Formula; Symmetry; System; Theory; Remark; Result; experiment
CsFe2O3F; P6322; -; PBE; -; calculated minimum vertical gap between the valence and conduction bands 1.48 eV; -
Nb5VSn2; P-4m2; -; PBE; -; "mass density 8.54 g/cc; E_compound − E_competing phases 20 meV per atom; cohesive energy (E_coh) 5.97 eV per atom; density of states at the Fermi energy 1.52 per eV per atom"; -
InOsO4; P-421m; -; r2SCAN; -; "site magnetic moment (max.) 1.16 μB; Js 0.00 T; min(E_non-FM) − EFM -194 meV per magnetic atom"; -
Na2BaMg(PO4)2; P-3; -; r2SCAN; -; formation enthalpy -2.8 eV per atom; -
CuFeCl4; P-42c; -; PBE; -; net magnetization 0.0 μB/atom; -
AlHfF7; P21; -; r2SCAN; -; V/N 12 Å³/atom; -
AgBa2SbO6; I4/m; -; r²SCAN+rVV10; -; V/N 14 Å³/atom; -
ZnFeScO4; R3m; -; r²SCAN+U+rVV10; -; "mass density 4.79 g/cc; E_compound − E_competing phases 31 meV per atom"; -
Th2Ru3Os2B4; Fmmm; -; r2SCAN; -; V/N 14 Å³/atom; -
NiNbO4; C2/m; element: Li; r²SCAN+U; -; "average binding energy Eb of Li in the voids of the host lattice 3.97 eV per atom; average lithium insertion voltage 3.97 V; volume expansion upon Li insertion 4.8 %; number of Li atoms inserted per formula unit 0.5; energy above competing phases after full Li insertion 66 meV per atom"; -
U2As; Pnma; -; r2SCAN; -; "site magnetic moment (max.) 1.70 μB; Js 0.00 T; modulus of the electron spin polarization P(EF) 0.0 %; min(E_non-FM) − EFM -13 meV per magnetic atom"; -
CaAu; Pm-3m; -; PBE; -; net magnetization 0.0 μB/atom; -
Li5SiP3; Imm2; -; LAK; -; net magnetization 0.0 μB/atom; -
beta-bismuth oxide; -; -; r²SCAN+rVV10; -; B0 42 GPa; bulk modulus = 38 GPa (powder, synchrotron X-ray diffraction in a diamond anvil cell)
manganese tetrafluoride; I41md; element: Li; r²SCAN+U; -; "mean potential for lithium intercalation 5.54 V; Li insertion capacity 100 mAh/g"; -
AgBrF4; I4/mcm; -; r2SCAN; -; V/N 15 Å³/atom; -
TiFe2Co5; I4/mmm; -; r2SCAN; -; V/N 12 Å³/atom; -
LiCrF4; Cmmm; -; r2SCAN; -; "mass density 3.54 g/cc; E_compound − E_competing phases 12 meV per atom; cohesive energy (E_coh) 4.56 eV per atom"; -
HfS3; P21/m; -; HSE06; -; calculated minimum vertical gap between the valence and conduction bands 2.02 eV; HfS3 (monoclinic ZrSe3-type, P21/m): smallest direct gap = 2.3 eV (nanostructure, UV-vis-NIR absorption)
lanthanum sulfide chloride; P21/c; -; r2SCAN; -; formation enthalpy -2.7 eV per atom; -
BiAuTe2; P3m1; -; r²SCAN+rVV10; -; V/N 32 Å³/atom; -
LuAl3Se6; P622; -; r²SCAN+rVV10; -; "mass density 3.51 g/cc; E_compound − E_competing phases 52 meV per atom; cohesive energy (E_coh) 4.42 eV per atom"; -
KFe(CN)2; Cm; -; r2SCAN; -; formation enthalpy 0.0 eV per atom; -
Rb3Fe2F7; I4/mmm; -; r²SCAN+U; -; V/N 16 Å³/atom; -
PtRuTe4; Pmn21; -; r2SCAN; the crystal is unstable; exothermicity of the O2 uptake reaction 3.22 eV per molecule; -
CeIr6B5; P-6; -; r2SCAN; -; formation enthalpy -0.3 eV per atom; -
YBS3; R-3c; -; HSE06; -; calculated minimum vertical gap between the valence and conduction bands 3.40 eV; -
ThPaC2; I41/amd; -; r2SCAN; -; "mass density 11.31 g/cc; E_compound − E_competing phases 22 meV per atom; cohesive energy (E_coh) 7.37 eV per atom; density of states at the Fermi energy 0.55 per eV per atom"; -
CsTi2ICl4; C2/m; -; r²SCAN+U+rVV10; -; mass density 3.42 g/cc; -
LaAl; Cmcm; -; r2SCAN; -; "site magnetic moment (max.) 0.04 μB; Js 0.03 T; modulus of the electron spin polarization P(EF) 44 %"; -
K4Ni3F12; I4/mmm; -; r²SCAN+U; the magnetic order is undecided; net magnetization 0.0 μB/atom; -
InTaS2; P63/mmc; -; r2SCAN; -; net magnetization 0.0 μB/atom; -